rhombohedral aluminum carbide (space group R-3m), -2% biaxial strain in the (10-10) plane by r2SCAN meta-GGA (remark: without LO-TO splitting) -> ω_max(Γ) 939 cm^-1; vs observed: Al4C3 (R-3m): highest zone-centre phonon 864 cm⁻¹ (the highest of six Raman-active modes, at room temperature, by Raman spectroscopy, on a powder)
CoFeSiTi (space group F-43m) by r2SCAN meta-GGA -> DOS within ~0.2 eV of EF 0.404 states/eV per atom, Fermi-surface average of vF 2.813 10⁵ m/s, spin polarization around the Fermi energy 99.64 %, maximum site-projected spin moment 0.758 μ_B